Computed values

When HgCdSTe in R3m, rhombohedral is calculated with GGA-PBE, the lowest zone-center optical phonon frequency (negative if imaginary) is 22.47 1/cm.
We ran GGA-PBEsol on CaCl2 in Fm-3m, cubic and found that its lowest zone-center optical phonon frequency (negative if imaginary) is 159.0 1/cm and its average electronic part of the relative permittivity is 3.223.
When Mn3Pt2Fe3 in P-4m2, tetragonal is calculated with PET-OMat-S (machine-learned potential) (remark: not the ground state), the lowest zone-center optical phonon frequency (negative if imaginary) is 91.62 1/cm.
When ZnCu2SiO4 in P-3m1, trigonal is calculated with MACE-MPA-0 (machine-learned potential), the lowest zone-center optical phonon frequency (negative if imaginary) is 61.11 1/cm.
When MoHfN2 in P-6m2, hexagonal is calculated with GGA-PBE, the lowest zone-center optical phonon frequency (negative if imaginary) is 108.7 1/cm.
We ran CHGNet 0.3.0 (machine-learned potential) on Nb2O5 in Pmmn (+2% uniaxial strain along [001]) and found that its lowest zone-center optical phonon frequency (negative if imaginary) is 29.58 1/cm.
Experiment gives unstrained Si2N2O (Cmc21) a refractive index of 1.74 (at 589 nm, least principal value). We ran GGA-PBEsol on Si2N2O in Cmc2_1, orthorhombic ((100)-plane biaxial strain: +2%) and found that its lowest zone-center optical phonon frequency (negative if imaginary) is 151.7 1/cm, its average electronic part of the relative permittivity is 3.385 and its isotropically averaged refractive index n(λ → ∞) is 1.840.
We ran PET-OMat-S (machine-learned potential) on TiTaO4 in Pmmm, orthorhombic and found that its lowest zone-center optical phonon frequency (negative if imaginary) is -136.2 1/cm.